Simulation summary

Within DD-r2SCANH, zinc on the boron site in NaBH₄ [P4₂/nmc, #137] (1/8 substitution) is found to have a calculated maximum gap around the Fermi energy of 5.793 eV, a calculated ε(lowest unoccupied) − ε(highest occupied) of 0.000 eV, a net μ_spin per cell of 1 Bohr magnetons and a maximum local spin moment of 0.132 Bohr magnetons.

A V_Sb^× center (11-fold site) in Cs2Sb [Pnma, no. 62] (48-atom supercell) was studied in revPBE0 (remark: doubtful), where its calculated maximum gap around the Fermi energy equals 0.809 eV and its calculated ε(lowest unoccupied) − ε(highest occupied) equals 0.809 eV.

Within HSE06, a Se_S^× center in RbAg2PS2Se2 [C2, no. 5] (32-atom supercell) is found to have a calculated maximum gap around the Fermi energy of 1.828 eV and a calculated ε(lowest unoccupied) − ε(highest occupied) of 1.828 eV.

CaZn7O8 [P3m1, no. 156] was studied in DD-r2SCANH, where its calculated maximum gap around the Fermi energy equals 3.336 eV and its calculated ε(lowest unoccupied) − ε(highest occupied) equals 3.336 eV.

Within PBEsol, SrCoAsO6 [P312, no. 149] (remark: doubtful) is found to have a calculated maximum gap around the Fermi energy of 0.725 eV.

Within r2SCAN+rVV10, an As_Te center in 2H-WTe2 (substitution level 1/16) is found to have a calculated maximum gap around the Fermi energy of 0.608 eV and a calculated ε(lowest unoccupied) − ε(highest occupied) of 0.000 eV. As measured, WTe2 (Pmn21) has a band gap of 0.07 eV (nanostructure, 1 layer, micro-focus laser ARPES at 30-40 K).

Within r2SCAN+rVV10, a Sc_Cu^× center in Ba3Sc2Cu2O5S2 [I4/mmm, no. 139] (28-atom supercell) (remark: doubtful: the moment doesn't fit the electron count, so bands are partly filled on this k-mesh) is found to have a calculated maximum gap around the Fermi energy of 1.859 eV and a calculated ε(lowest unoccupied) − ε(highest occupied) of 0.000 eV. In the lab, undoped Ba3Sc2Cu2O5S2 (I4/mmm) shows a band gap of 3.24 eV (powder, diffuse reflectance).

Ba2PrSbO6 [R-3, no. 148] was studied in HSEsol (remark: doubtful), where its calculated maximum gap around the Fermi energy equals 3.394 eV and its calculated ε(lowest unoccupied) − ε(highest occupied) equals 3.394 eV.